formula  symmetry  case  lab value  functional  remark  result
V2U  Fd-3m  Va_V^0, in the vanadium-rich limit, using a cell of 24 atoms  -  MACE-MPA-0 (machine-learned potential)  -  defect formation energy -1.40 eV
hcp Co  P6_3/mmc  -  ordered moment 1.71 μB (powder, for Co), magnetic anisotropy constant 0.45 MJ/m³ (hcp, 290 K)  DFT (LDA)  -  density of states within about 0.2 eV of the Fermi level 0.898 states/eV per atom; spin polarisation near the Fermi level -46.42 %; largest spin moment on one atom 1.554 μB; magnetocrystalline anisotropy (positive for an easy axis) -0.012 meV/atom; magnetocrystalline anisotropy per volume (positive for an easy axis) -0.196 MJ/m³; orbital moment of the most magnetic element 0.063 μB
MgC2O4  P2_1/c  Li_Mg, site fraction 1/4  -  DD-r2SCANH  -  calculated gap between filled and empty levels 4.191 eV; net spin moment of the cell 1 μB; largest spin moment on one atom 0.129 μB
SrZn3  R-3m  (11-20) surface, 8.6 Å film  -  OFR2  -  density of states within about 0.2 eV of the Fermi level 0.493 states/eV per atom
LaAt3  -  Br_At (2-fold site) in a sheet, site fraction 1/24  -  DFT (LDA)  -  ionization potential 5.84 eV
RhLa4  I4_1/amd  Sr_La, site fraction 1/24  -  DFT (r2SCAN)  -  lattice constant a 8.916 Å; lattice constant c 8.816 Å; mean distance from the doped site to its nearest neighbour 2.976 Å; change in volume per atom 1.087 %
Mo2WSe3Te3  -  Te_Se^0 (next to 3 Mo) in a sheet, 27-atom supercell  -  sX-LDA  -  calculated widest gap near the Fermi level 1.599 eV; calculated gap between filled and empty levels 1.599 eV
Au2Ag3  Immm  (001) surface, 21.5 Å film  -  DFT (PBEsol)  -  density of states within about 0.2 eV of the Fermi level 0.261 states/eV per atom
Y2Ba2O5 (010) surface  C2/m  4.3 Å thick layer  -  HSE12  -  calculated smallest direct gap 3.953 eV
Ta2Be17  R-3m  -  a = 7.388, c = 10.74 Å (Th2Zn17 type)  DFT (r2SCAN)  -  lattice constant a 7.347 Å; lattice constant c 10.69 Å
HfZrTi2Pd2  I4/mmm  -  -  PET-OMat-S (machine-learned potential)  -  shear modulus (Hill average) 48.13 GPa; Young's modulus (Hill average) 128.4 GPa; highest zone-centre vibration of the computed cell 261.0 cm⁻¹; energy of mixing from ZrTiPd and HfTiPd in the P4/mmm structure 1.123 meV/atom; Poisson's ratio (Hill average) 0.334; longitudinal speed of sound in a polycrystal 4.661 km/s
Cu2MoSe4  I-42m  sheet, 4 layers  -  hybrid DFT (HSE06)  -  calculated smallest direct gap 1.969 eV
Zn3Mg2S5 (100) surface  I-4m2  5.8 Å thick layer  -  DFT (LDA)  -  electron affinity 3.38 eV
Ti2CrCo  P4/mmm  (110) surface, 6.3 Å film  -  DFT (PBEsol)  -  density of states within about 0.2 eV of the Fermi level 1.149 states/eV per atom; spin polarisation near the Fermi level -25.34 %; largest spin moment on one atom 2.095 μB
NbPdSi  Pnma  -  -  hybrid DFT (HSE06)  -  density of states within about 0.4 eV of the Fermi level 0.419 states/eV per atom
FeNiB  Pnma  C substituting for B, 1 in 8  -  DFT (PBEsol)  -  density of states within about 0.4 eV of the Fermi level 0.642 states/eV per atom; spin polarisation near the Fermi level -44.76 %; net spin moment of the cell 18.63 μB; largest spin moment on one atom 2.226 μB
RhCo2Al4  R-3m  neutral Rh vacancy, 28-atom cell  -  r2SCAN+rVV10  -  density of states within about 0.4 eV of the Fermi level 0.601 states/eV per atom
RuRbCsCl4Br2  I-4m2  -  -  MACE-MPA-0 (machine-learned potential)  -  energy of formation -1.31 eV per atom
RhCoRu2Ni2  Cm  -  -  SevenNet-0 (machine-learned potential)  -  energy of formation 0.11 eV per atom
InScLuF7  Immm  -  -  DFT (PBEsol)  -  energy of formation -3.52 eV per atom
NiSeO4  Cmcm  Te_Se, site fraction 1/6  -  DFT (PBEsol)  doubtful: two programs disagree under PBEsol  substitution energy -0.27 eV
Ag3CsSe2  C2/m  -  -  DFT (PBEsol)  -  energy of formation -0.43 eV per atom
AlGaCa2  Cmcm  H_i^0, 32-atom supercell, elemental reference states  -  DFT (r2SCAN)  -  defect formation energy -0.41 eV
K2RbBr3  P1  -  -  DFT (PBEsol)  -  energy of formation -1.83 eV per atom